Computed values

Within HSE06@PBE, the α-cristobalite silicon(IV) oxide (100) surface (P4₃2₁2) (film thickness 10.2 Å) is found to have a CBM depth below vacuum of 4.39 eV. When SiO2 (phase not stated) is measured, the electron affinity is 0.9 eV.
Within r2SCAN+D4, a two-dimensional crystal of BiSb₃SeTe₅ is found to have a CBM depth below vacuum of 4.21 eV.
the SrCuO₂ (001) surface (Cmcm) (film thickness 4.0 Å) was studied in PBE, where its CBM depth below vacuum equals 3.83 eV.
A (001) thin film of iron monosilicide (t ≈ 9 Å, outermost Fe atoms replaced with Ni) was studied in r2SCAN+rVV10, where its CBM depth below vacuum equals 4.64 eV.
the zincblende zinc monosulfide (110) surface (F4̄3m) (film thickness 11.4 Å) was studied in PBEsol, where its CBM depth below vacuum equals 3.70 eV. Measurements on the (110) surface of ZnS (F-43m) find an electron affinity of 3.8 eV ((110) face, photoemission ionisation energy minus band gap).
the aluminium nitride (001) surface (Fm3̄m) (film thickness 14.2 Å) was studied in r2SCAN, where its CBM depth below vacuum equals 1.00 eV. As measured, AlN (wurtzite, P63mc) has an electron affinity of 1.9 eV (298 K).
Within PBEsol, the ordered In₀.₅Al₀.₅N (112̄0) surface (R3m) (film thickness 5.0 Å) is found to have a CBM depth below vacuum of 4.43 eV.
Within PBE, the ordered Li₂Ge₀.₅Si₀.₅S₃ (010) surface (Cm) (film thickness 5.9 Å) is found to have a CBM depth below vacuum of 3.35 eV.